{"formula": "rhombohedral Cs12Cr5O16F7", "sg": "No. 146", "xc": "hybrid DFT (HSE06)", "atomic volume [A^3/atom]": 24.5}
{"formula": "orthorhombic Y-Pt-Ga compound YPt2Ga", "sg": "No. 62", "xc": "DFT-PBE", "atomic volume [A^3/atom]": 18.6}
{"formula": "tetragonal potassium sodium oxide KNaO", "sg": "No. 129", "xc": "r2SCAN+U", "atomic volume [A^3/atom]": 16.2}
{"formula": "tetragonal potassium tetrafluoroargentate(II)", "sg": "No. 139", "xc": "DFT (r2SCAN)", "atomic volume [A^3/atom]": 17.5, "experimental value": "K2AgF4 (Cmce): volume = 17.95 Å³/atom (200 K, diffraction)"}
{"formula": "tetragonal barium nickel sulfide BaNi2S2", "sg": "No. 139", "xc": "DFT (r2SCAN)", "atomic volume [A^3/atom]": 18.1}
{"formula": "Mg2HgF6", "sg": "P-31m", "xc": "DFT-PBEsol", "atomic volume [A^3/atom]": 12.8}
{"formula": "tetragonal lanthanum iron silicide LaFeSi", "sg": "No. 129", "xc": "DFT-PBE", "atomic volume [A^3/atom]": 20.1}
{"formula": "NaY2NbO6", "sg": "P21/c", "xc": "DFT (r2SCAN)", "atomic volume [A^3/atom]": 12.7}